DFT results

| compound | space group | system | measured | theory | remark | result |
|---|---|---|---|---|---|---|
| Mg2GeSiO6 | R3 | - | - | GGA-PBE | - | harmonic average of the effective mass of holes over crystal directions 2.271 m_0; Voigt–Reuss–Hill shear modulus 103.1 GPa; Hill-averaged Young's modulus 258.5 GPa; elastic stiffness constant C11 372.5 GPa; elastic stiffness constant C12 134.3 GPa |
| GeSc2Se4 | I-4m2 | - | - | GGA-PBEsol | - | effective mass of electrons 0.41 m_0 |
| Hf2TiVN4 | P4mm | at 2 GPa | - | SCAN | - | N(E) within ~0.2 eV of EF 0.485 states/eV per atom |
| ZrGeO4 | P4/mmm | - | ZrGeO4 (I41/a): highest zone-centre phonon 802 cm⁻¹ (powder, Raman spectroscopy) | r²SCAN | without LO-TO splitting | maximum zone-center phonon frequency (no LO-TO splitting) 708 cm-1 |
| Re2NbHf | C2/m | same cell size and shape as TaNbRe2 | - | r²SCAN | - | average distance from each atom to its closest neighbor 2.742 Å; mean Hf-site bond distance (CN = 8) 2.758 Å |
| NiCoFe | I4mm | - | - | MACE-MPA-0 (machine-learned potential) | - | cell volume per atom 11.3 Å³/atom |
| In2CdGeO6 | P-6m2 | - | - | DFT-LDA | - | N(E) within ~0.2 eV of EF 0.080 states/eV per atom |
| ZrSSe | P3m1 | - | ZrSSe (P-3m1): band gap 1.46 eV (single crystal, n-type, approximate) | GW (G0W0 from PBE) | - | computed energy gap 1.06 eV |
| Al4Mg3 | C2/m | (001)-plane biaxial strain: +1% | - | DFT-LDA | - | length of lattice vector a 9.877 Å; unit cell dimension b 2.974 Å; length of lattice vector c 8.758 Å; density ρ 2.343 g cm⁻³; average distance from each atom to its closest neighbor 2.901 Å; minimum first-shell coordination distance d_min of Al 2.878 Å |
| GaB5As6 | Pmm2 | -2% axial strain in the [001] direction | - | GGA-PBEsol | doubtful: the gap is so narrow that the bands may be crossed or inverted | computed energy gap 0.04 eV |
| NbVS4 | P2/m | - | - | GGA-PBEsol | - | computed energy gap 0.00 eV |
| HfZrNbN3 | P3m1 | - | - | PW91 | - | computed energy gap 0.00 eV |
| cubic ZrSrO3 | - | - | - | r2SCAN0 | - | computed energy gap 6.10 eV |
| MoW3Se8 | Imm2 | - | - | PBE+D3(BJ) | - | length of lattice vector a 3.280 Å; unit cell dimension b 25.54 Å; length of lattice vector c 5.682 Å; density ρ 8.924 g cm⁻³; average distance from each atom to its closest neighbor 2.533 Å; minimum first-shell coordination distance d_min of W 2.530 Å |
| ZnMg2O3 | P-3m1 | -1.6% axial strain in the [0001] direction | - | HSE06@PBE | - | computed energy gap 5.12 eV |
| In8PAs7 | R3 | - | - | PET-OMat-S+D3(BJ) (machine-learned potential) | - | E_form -0.09 eV/atom |